Calculations on La2AuSi3 (P-6m2, No. 187) with r²SCAN yield a volume of 23 Å³ per atom. Calculations on CoGa (P-31m) with r²SCAN yield a volume of 12 Å³ per atom. In the lab, CoGa (Pm-3m) shows a volume of 11.92 Å³/atom (diffraction). With HSE06+D3, we obtain for Ge3TeSe2 (P3m1, No. 156) a volume of 24 Å³ per atom. Calculations on Zn3BeS4 (P-43m, No. 215) with r²SCAN yield a volume of 18 Å³ per atom.